DFT results

Within r2SCAN+rVV10, Cl$_{2}$O$_{3}$Si$_{2}$ (R$\bar{3}$) is found to have a volume per atom of 19 Å^3/atom. Experiment gives Cl2O3Si2 (R-3) a volume of 20.34 Å³/atom (291 K, diffraction).